Computed values

Formula & Space group & System & Method & Remark & Result & lab value \\
\hline
SnBaS2 & P21/c, monoclinic & - & r2SCANh & - & unit-cell parameter a 6.132 angstrom; lattice parameter b 12.318 angstrom; unit cell dimension c 6.305 angstrom; β 96.36 deg & a = 6.092, b = 12.162, c = 6.246 Å (monoclinic, P21/c setting, powder XRD, on the paper's own axes) \\
ThSi & Pnma & - & vdW-DF-cx & - & heat of formation -0.72 eV atom⁻¹ & formation enthalpy = -126 kJ/mol (298 K) \\
X2-Y2SiO5 & C2/c, monoclinic & - & hybrid DFT (HSE06) & - & clamped-ion dielectric permittivity ε(∞) 3.15 & electronic permittivity = 3.12 (middle principal value, infrared generalized ellipsometry) \\
WNiO4 & P2/c, monoclinic & - & PBE0 & - & unit-cell parameter a 4.611 angstrom; lattice parameter b 5.673 angstrom; unit cell dimension c 4.901 angstrom; β 89.97 deg & a = 4.6, b = 5.666, c = 4.912 Å (powder X-ray diffraction, on the paper's own axes) \\
beta-AlLi & Fd-3m, cubic & - & DFT (PBE) & - & mean atomic volume 16.0 Å3/atom & - \\
AlPd2 & Pnma, orthorhombic & - & PET-OMat (a learned potential that was trained on PBE), at its own relaxed structure and not DFT's & - & mean atomic volume 14.7 Å3/atom & - \\
YCl3 & C2/m, monoclinic & - & rVV10 & - & heat of formation -2.50 eV atom⁻¹ & formation enthalpy = -232.7 kcal/mol (CrCl3 type, 298 K) \\
Ag2Gd & I4/mmm, tetragonal & - & r2SCAN+D3 & - & heat of formation -0.25 eV atom⁻¹ & - \\
pretulite (ScPO4) & - & - & rev-vdW-DF2 & without LO-TO splitting & highest-frequency Γ mode without LO–TO splitting 1046 cm-1 & - \\
pyrite-type RuS2 & Pa-3, cubic & - & rVV10 & - & mean atomic volume 15.6 Å3/atom & volume = 14.72 Å³/atom (diffraction) \\
hcp Er & - & - & LAK & - & unit-cell parameter a 3.602 angstrom; unit cell dimension c 5.820 angstrom & a = 3.539, c = 5.601 Å (hcp, 293 K) \\
ZnCr2O4 & Fd-3m & - & BLYP & - & B_0 166 GPa & bulk modulus = 183.1 GPa (spinel) \\
Ga2EuSe4 & Fddd, orthorhombic & - & vdW-DF-cx & - & heat of formation -1.02 eV atom⁻¹ & - \\
ZnCs2Ge3Se8 & P212121, orthorhombic & - & rev-vdW-DF2 & - & mean atomic volume 30.1 Å3/atom & volume = 30.14 Å³/atom (293 K, diffraction) \\
cubic TiSrO3 & Pm-3m, cubic & - & r2SCAN+rVV10 & the highest polar mode's & zone-center TO phonon frequency 545 cm-1 & - \\
Mg2GeSe4 & Pnma, orthorhombic & using the r²SCAN-relaxed structure & HISS & - & calculated band gap E_g 2.80 eV & band gap = 2.02 eV (orthorhombic, single crystal) \\
CsCuS6 & P-1 & - & r2SCAN0 & - & mean atomic volume 26.2 Å3/atom & volume = 25.24 Å³/atom (diffraction) \\
orthorhombic SiP & Cmc21, orthorhombic & - & OFR2 & - & mean atomic volume 21.0 Å3/atom & volume = 20.64 Å³/atom (293 K, diffraction) \\
dimorphite (As4S3) & Pnma, orthorhombic & - & rev-vdW-DF2 & - & heat of formation -0.10 eV atom⁻¹ & - \\
Pt2Ho & Fd-3m, cubic & - & hybrid DFT (HSE06) & - & mean atomic volume 18.3 Å3/atom & volume = 18.23 Å³/atom (diffraction) \\
double perovskite WNiBa2O6 & - & - & MS2 & in its own antiferromagnetic order & magnetic moment per atom 0.00 Bohr magnetons per atom & - \\
Mg2Si & Fm-3m, cubic & - & PBE0 & - & mean atomic volume 21.1 Å3/atom & volume = 21.34 Å³/atom (diffraction) \\
Ag7PbP3S12 & P21/c & on the r2SCAN structure & HISS & - & calculated band gap E_g 3.05 eV & Ag7PbP3S12 (monoclinic): band gap = 2.09 eV \\
CrCl2 & Pnnm & - & B3LYP & - & unit-cell parameter a 6.717 angstrom; lattice parameter b 7.206 angstrom; unit cell dimension c 3.492 angstrom & a = 6.624, b = 5.974, c = 3.488 Å (X-ray powder diffraction, on the paper's own axes) \\